Simulation summary

Compound & Symmetry & System & Functional & V/N [Å³/atom] & experiment \\
\hline
InGaCu₂O₄ & P3̄m1 & - & AM05 & 12.5 & - \\
NbMnBa₄O₈ & Cmmm & - & PBE+U & 16.3 & - \\
AuLi₃SrSb₂ & R3m & - & DFT-PBEsol & 21.7 & - \\
ordered Nb₀.₂₅Ta₀.₇₅Si & Pmmm & - & DFT-r2SCAN & 15.7 & - \\
rock-salt GeSe & Fm-3m & - & DFT-PBEsol & 21.4 & GeSe (Pnma): volume = 22.57 Å³/atom (diffraction) \\
antifluorite Li₂Se & Fm3̄m & - & PBE+D3(BJ) & 16.8 & volume = 18.05 Å³/atom (diffraction) \\
AlScLa₂O₆ & P6̄m2 & - & DFT-PBEsol & 14.1 & - \\
Co₂Mg₉Ca & P6/mmm & uniaxially strained by +0.8% along [11̄00] & CHGNet 0.3.0 (machine-learned potential) & 22.0 & - \\
GeSnO₃ & Amm2 & external pressure of 5 GPa & DFT-PBE & 13.2 & - \\
Ni₄ZrSrP₄ & C2/m & -1% (100) biaxial strain & PET-OMat-S (machine-learned potential) & 14.0 & - \\
MoW₂Nb & Pm & uniaxially strained by +1.5% along [100] & PET-MAD-S 1.6 (machine-learned potential) & 16.5 & - \\
TaNb₃As₂Bi₂ & Pmm2 & - & MACE-MPA-0 (machine-learned potential) & 20.3 & - \\
PbCo₃Eu₂Tb & Cmcm & - & PBE+U & 23.2 & - \\
GaSn & Aem2 & - & PET-OMAD-S (machine-learned potential) & 25.1 & - \\
Mg₂C₂O₃Te₃ & C2 & - & DFT-PBE & 24.3 & - \\
ordered Sn₀.₂Ge₀.₆Si₀.₂ & R3m & - & PET-MAD-S 1.6 (machine-learned potential) & 24.6 & - \\
ordered Sn₀.₅Si₀.₅O₂ & Cmmm & -2% (001) biaxial strain & rigid-ion Morse (force field) & 9.8 & - \\
PbSnSeTe & R3m & - & DFT-PBEsol & 29.7 & - \\
YDyN₂ & P4/mmm & - & MACE-MPA-0 (machine-learned potential) & 14.8 & - \\
TlBiSe2 & R-3m & +2% biaxial strain in the (0001) plane & SevenNet-l3i5 (machine-learned potential) & 31.3 & - \\
GeSSe & I212121 & - & DFT-PBE & 27.5 & - \\
ordered Ge₀.₇₅Si₀.₂₅O₂ & P2/m & +1% (100) biaxial strain & DFT-r2SCAN & 9.0 & - \\
anatase-type SnO₂ & I4₁/amd & uniaxially strained by +1% along [001] & rigid-ion Morse (force field) & 13.3 & unstrained SnO2 (P42/mnm): volume = 11.91 Å³/atom (diffraction) \\
MoWS₂Te₂ & P6̄m2 & +0.8% (101̄0) biaxial strain & DFT (LDA) & 20.3 & - \\